Within BEEF-vdW, with its ensemble's spread, B1 CsH is found to have a ΔE_f of -0.22 eV/atom. In the lab, it shows a formation enthalpy of -54.18 kJ/mol (298 K).
Within GGA-PBE, chalcopyrite CuInSe2 is found to have a ΔE_f of -0.44 eV/atom. Experimentally, it has a formation enthalpy of -200 kJ/mol.
Within RPBE, claudetite (As2O3) [P21/c] (remark: it relaxed far from the starting structure) is found to have a ΔE_f of -1.09 eV/atom. When As2O3 (P21/c) is measured, the formation enthalpy is -654.7 kJ/mol (298.15 K, critical compilation of thermochemical measurements).
oldhamite (CaS) was studied in GGA-PBEsol, where its ΔE_f equals -2.21 eV/atom. Measurements on CaS (Fm-3m) find a formation enthalpy of -482 kJ/mol, or -2.5 eV/atom (cubic).